Calculated properties

At the a Pourbaix diagram (r²SCAN, with tabulated energies of ions and oxides) level, Ga$_3$ZnCdAs$_3$S$_2$ in No. 8 (pH: 7) shows an energy above the Pourbaix hull at pH = 7 and E = 1.23 V of 4.39 eV atom⁻¹, a fraction of non-O, non-H atoms dissolved or released as gas at pH 7 and 1.23 V of 42 % and a V(O-containing solid products)/V(parent) at pH 7, E = 1.23 V of 1.0.

At the a Pourbaix diagram (r²SCAN, with tabulated energies of ions and oxides) level, In$_6$SnO$_{14}$H$_7$ in No. 1 (pH: 7) shows an energy above the Pourbaix hull at pH = 7 and E = 1.23 V of 0.06 eV atom⁻¹, a fraction of non-O, non-H atoms dissolved or released as gas at pH 7 and 1.23 V of 0.00 % and a V(O-containing solid products)/V(parent) at pH 7, E = 1.23 V of 1.5.

At the a Pourbaix diagram (r²SCAN, with tabulated energies of ions and oxides) level, antifluorite Mg$_2$Si (pH: 7) shows an energy above the Pourbaix hull at pH = 7 and E = 1.23 V of 7.26 eV atom⁻¹, a fraction of non-O, non-H atoms dissolved or released as gas at pH 7 and 1.23 V of 100 % and a V(O-containing solid products)/V(parent) at pH 7, E = 1.23 V of 0.0.